DFT results

Q: What does HSE06 give for Ta2O5 [C2/m] (+2.4% uniaxial strain along [001], other dimensions held)?
A: The computed smallest direct gap is 4.883 eV, the energy relative to the unstrained cell is 0.850 meV/atom and the uniaxial stress, positive in tension is 0.951 GPa.
Experimentally, unstrained Ta2O5 (Amm2) has a band gap of 4.0 eV (powder, diffuse reflectance).

Task: estimate the LDA result for NaAlW2O8 [P-3m1].
Answer: computed smallest direct gap 4.686 eV

Task: estimate the GW (G₀W₀@r2SCAN) result for Sc2H2FBr3 [P3m1].
Answer: computed smallest direct gap 5.039 eV

Q: What does rVV10 give for C5H12Te4 [I-4]?
A: The computed smallest direct gap is 2.167 eV.

Task: estimate the r²SCAN result for In2Ga2Te3Se3 [Cm].
Answer: computed smallest direct gap 0.710 eV

Task: estimate the GW (G₀W₀@r2SCAN) result for NbOBrI2 [C2/m] (under an applied pressure of 4 GPa).
Answer: computed smallest direct gap 1.916 eV

Task: estimate the HSE06+D3 result for InS [P63/mmc].
Answer: computed smallest direct gap 1.824 eV and hole mass (harmonic mean over directions) 0.434 m_e
In the lab, InS (Pnnm) shows a smallest direct gap of 2.44 eV (single crystal, 300 K, optical measurements).

Task: estimate the WC result for HfIn2Br2I4 [C2/m] (biaxially strained by +3% in the (100) plane, cell otherwise fixed).
Answer: computed smallest direct gap 2.081 eV

Q: What does HSE06 give for SrZrTeO6 [P312]?
A: The computed smallest direct gap is 4.714 eV and the hole mass (harmonic mean over directions) is 5.232 m_e.

Q: What does PBE0 give for delafossite CuGaO2 [R-3m]?
A: The computed smallest direct gap is 4.541 eV.
In experiments on CuGaO2 (Pna21), the band gap is 1.47 eV (powder, diffuse reflectance absorption edge).

Task: estimate the HSE06 result for K3Tl3H4F2 [C2] (on the lattice of Cs3K3H4F2).
Answer: computed smallest direct gap 1.255 eV

Task: estimate the HSE06@PBE result for Ga6PAs5 [Cm] ((010) in-plane biaxial strain of -1%).
Answer: computed smallest direct gap 1.524 eV